HSEsol predicts that CsCl-type CsI [Pm-3m] has a Debye temperature of 118 K. When it is measured, the Debye temperature is 124 K (single crystal, calorimetric, specific heat at 1.7-20 K). PBE0 predicts that NaNO2 [Imm2] has a lattice constant a of 3.592 Å, a lattice constant b of 5.401 Å and a lattice constant c of 5.566 Å. In experiments on it, a = 3.502, b = 5.379, c = 5.521 Å (30 K, diffraction, on the paper's own axes). HSE predicts that orthorhombic yttrium(III) fluoride [Pnma] has a calculated least direct gap of 10.11 eV. revTPSS predicts that perovskite potassium trifluoromagnesate (remark: without LO-TO splitting) has a highest zone-center phonon frequency of 453 cm-1. When it is measured, the highest zone-centre phonon is 457 cm⁻¹ (at room temperature, by far-infrared reflectivity, on a single crystal).